Computed values

Within DFT-PBEsol, MgTi₄Ag₂Zn (R3̄m) is found to have an elastic constant C44 of 4.49 GPa and a largest spin moment on one atom of 0.786 μB. Within MACE-MPA-0 (machine-learned potential), NbCrN (P4/nmm) (-0.5% uniaxial strain along [110]) is found to have an energy relative to the unstrained cell of 0.376 meV/atom and a uniaxial stress, positive in tension of -2.122 GPa. Sc2Ni2Zn (Immm) (at 4 GPa) was studied in DFT-r2SCAN, where its volume equals 15 Å³/atom. Within MS-PBEl, Cu₂SnTe₃ (Imm2) (remark: doubtful: it includes the strain energy of another functional's geometry) is found to have a formation energy of -0.1 eV/atom. Measurements on Cu2SnTe3 (phase not stated) find a formation enthalpy of -118.7 kJ/mol (298 K, EMF). Within PBEsol+U, Gd₂B₃C₂ (Cmmm) (+1.5% [001] uniaxial strain, lateral dimensions fixed) is found to have a net magnetic moment of 2.1 μB/atom. Within DFT-HSE06, Ti₃Te (Pm3̄n) ([001] axis strained uniaxially by +2%) is found to have a theoretical band gap of 0.0 eV. MoO3 (Cmcm) was studied in rVV10, where its formation energy equals -2.1 eV/atom. In experiments on MoO3 (Pnma), the formation enthalpy is -770 kJ/mol (298 K). V₃Ir₃Ge₂Si (P6̄2m) was studied in DFT-PBEsol, where its net magnetic moment equals 0.5 μB/atom. Within DFT-HSE06, Mg₂Au₅P₂ (P4/mmm) is found to have a theoretical band gap of 0.0 eV. Ca₃HgO (Pm3̄m) was studied in r2SCAN+rVV10, where its formation energy equals -1.5 eV/atom. Within r2SCAN+D3(BJ)+SOC, β-O (R3̄m) ((0001) in-plane biaxial strain of +1%) is found to have a net magnetic moment of 1.0 μB/atom. C₈H₈Br₄ (P2₁/c) (pressure: 1 GPa) was studied in r2SCAN+SOC (remark: doubtful), where its mean electron effective mass equals 2.23 m_e. BaBiBS₄ (C2/m) was studied in DFT-r2SCAN, where its hole mass (harmonic mean over directions) equals 0.800 m_e. Within PET-OMat-S (machine-learned potential), Zr₃Pd₂Si₄ (C2/m) is found to have a shear modulus (Hill average) of 62.54 GPa, a Young's modulus (Hill average) of 164.7 GPa, a Poisson's ratio (Hill average) of 0.317, a longitudinal speed of sound in a polycrystal of 5.968 km/s, a transverse speed of sound in a polycrystal of 3.090 km/s and an elastic Debye temperature of 401.5 K. C₅FeO₅ (C2/c) ((001) in-plane biaxial strain of +2%) was studied in r2SCAN+rVV10 (remark: doubtful), where its hole mass (harmonic mean over directions) equals 6.454 m_e. Within DFT-PBEsol, CrAs2 (Cmc21) is found to have a volume of 15 Å³/atom. Within DFT-r2SCAN, Hf4BC3 (Pm-3m) (+0.8% uniaxial strain along [111]) is found to have a volume of 13 Å³/atom. Within DFT-HSE06, Cu₂HgSiS₂Te₂ (Fmm2) is found to have a theoretical band gap of 0.8 eV. In₇Te₁₀ (R32) (pressure: 1.5 GPa) was studied in GW (G₀W₀@r2SCAN), where its theoretical band gap equals 1.9 eV. SrLaO4 (C2/m) (C2/m order with 54% unlike pairs) was studied in DFT (LDA), where its density of states within about 0.4 eV of the Fermi level equals 0.892 states/eV per atom. Within DFT-PBEsol, FeCo3Ni3 (R3m) is found to have a density of states within about 0.2 eV of the Fermi level of 1.161 states/eV per atom, a spin polarisation near the Fermi level of -65.27 % and a largest spin moment on one atom of 2.236 μB. C₁₀H₁₄O₄Pt (P1̄) ((001) in-plane biaxial strain of -1%) was studied in rVV10, where its volume equals 9 Å³/atom. Experimentally, unstrained C10H14O4Pt (P-1) has a volume of 9.54 Å³/atom (200 K, diffraction). FeIrZn₄ (C2/m) was studied in DFT-PBEsol, where its net magnetic moment equals 0.0 μB/atom. InTaNi2 (P4/mmm) was studied in mBEEF, where its volume equals 15 Å³/atom. Within PBEsol+D3(BJ), Ba2SiO4 (P21/m) (-2.4% biaxial strain in the (100) plane) is found to have a mean electron effective mass of 0.45 m_e. Within DFT-PBEsol, Ir₇Al₃ (C2/m) is found to have a density of states within about 0.2 eV of the Fermi level of 0.548 states/eV per atom. BaSrH2Br4 (P1) (P1 order with 67% unlike pairs) was studied in DFT-r2SCAN, where its mean electron effective mass equals 0.78 m_e. VCrMnGe (F4̄3m) was studied in DFT-r2SCAN (remark: doubtful), where its net magnetic moment equals 0.5 μB/atom. CdClI (P2/m) was studied in HSE06+D3, where its volume equals 32 Å³/atom. PdSiSe₃ (C2/m) ([100] axis strained uniaxially by -2%) was studied in r2SCAN+rVV10, where its lattice constant a equals 14.33 Å, its lattice constant b equals 3.584 Å, its lattice constant c equals 9.557 Å, its density equals 5.205 g/cm³, its mean distance to the nearest neighbour equals 2.321 Å and its shortest distance from Si to its first shell of neighbours equals 2.278 Å. Pb₅SSe₄ (C2/m) (biaxially strained by +2% in the (001) plane, cell otherwise fixed) was studied in DFT-PBEsol (remark: doubtful: the gap is so narrow that the bands may be inverted), where its hole mass (harmonic mean over directions) equals 0.115 m_e. Within HISS, TiCo (Pnma) (remark: doubtful: it relaxed to a cell whose proportions differ from the given one's by over 8%) is found to have a volume of 13 Å³/atom.